Formula & Space group & System & experiment & Theory & Result \\
\hline
cubic BaNbO3 & - & - & - & PW91 & electronic density of states near the Fermi level (within about 0.4 eV) 0.259 states/eV per atom \\
PdPtSi2(100) & Pmn21, no. 31 & t_film = 7.2 Å & - & PET-OMat-S (machine-learned potential) & surface energy per unit area 1.31 J/m^2 \\
AuCuSn2(001) & Pnnm, no. 58 & t_film = 6.6 Å & - & GGA-PBE & average nearest-neighbour interatomic distance 2.713 Å; slab thickness d between the centres of the outermost atoms 4.449 Å; shortest interatomic distance 2.672 Å \\
zinc-blende BP & F-43m & - & volume 11.77 Å³/atom (diffraction) & GGA-PBE & mean atomic volume 11.7 Å³/atom \\
AsGa3P2(100) & I-4m2, no. 119 & t_film = 3.9 Å & - & GGA-PBEsol & ionization potential 5.31 eV \\
AlN & F-43m, no. 216 & - & AlN (P63mc): volume 10.43 Å³/atom (diffraction) & PET-OMat-S (machine-learned potential) & mean atomic volume 10.7 Å³/atom \\
2H-SSeW & P63mc, no. 186 & two-dimensional crystal, 3L & - & PBE+D3(BJ) & electron effective mass m* 0.59 mₑ \\
ZrNb3 & Cmmm & (010) surface, 9.6 Å film & - & MACE-MPA-0 (machine-learned potential) & surface energy per unit area 1.72 J/m^2 \\